DFT results

Ru4MoY3 (P4/mmm) by PET-OMat-S (machine-learned potential) -> volume 18.4 Å³/atom
AlGa2Te3 (C2/m), +2.4% uniaxial strain along [010] by PET-OMat-S+D3(BJ) (machine-learned potential) -> volume 30.3 Å³/atom
CuNbO3 (C2/m), +2% biaxial strain in the (001) plane by GGA-PBEsol -> volume 14.3 Å³/atom; vs experiment: unstrained CuNbO3 (C2/m): volume 13.54 Å³/atom (diffraction)
MoWSiGe3 (Cm), +1% uniaxial strain along [100] by HSE -> volume 14.6 Å³/atom